First-principles data

## Mg2SiGeO6 (space group Cm), +3.38% shear strain between [010] and [100]
DFT (PBEsol) results
calculated bandgap energy: 3.39 eV

## OsRu3As8 (space group C2/m), on the lattice of OsRu3P8
DFT (PBEsol) results
calculated bandgap energy: 0.37 eV

## wurtzite AlSb (space group P63mc), -4.5% biaxial strain in the (0001) plane
DFT-LDA results
calculated bandgap energy: 0.65 eV
measured: unstrained AlSb (sphalerite, F-43m): band gap = 1.6 eV (298 K)

## ordered GaAs0.75P0.25 (space group P-43m), on the lattice of Al4As3P
HSE06 hybrid DFT results
calculated bandgap energy: 1.41 eV
measured: GaAs0.75P0.25 (alloy, F-43m): band gap = 1.72 eV (film, photoluminescence)

## LaCu2InO4 (space group C2/m), -1% biaxial strain in the (001) plane
HSE03 results
calculated bandgap energy: 2.14 eV

## Mg3GeO4 (space group Cm)
HSE06@PBE results
calculated bandgap energy: 2.92 eV

## WO2 (space group R3m)
HSE06@PBE results
calculated bandgap energy: 1.82 eV

## ordered Al1.5Ga0.5O3 (space group R3)
HSE06@PBE results
calculated bandgap energy: 6.68 eV
measured: Al1.5Ga0.5O3 (alloy, R-3c): band gap = 7.88 eV (film, XPS energy-loss onset)

## ZrSSe, ultrathin sheet
HSE06@PBE results
calculated bandgap energy: 1.48 eV

## ordered W0.5Mo0.5O3, ultrathin sheet
PBEsol+SOC results
calculated bandgap energy: 1.09 eV

## WO3 (space group P4/nmm), +1.5% uniaxial strain along [001]
GW (G₀W₀@PBE) results
calculated bandgap energy: 1.15 eV
measured: WO3 (P21/c): band gap = 2.8 eV (n-type)

## α-quartz GeO2 (space group P3221)
SCAN results
calculated bandgap energy: 3.99 eV
measured: band gap = 6.6 eV (hexagonal, quartz type)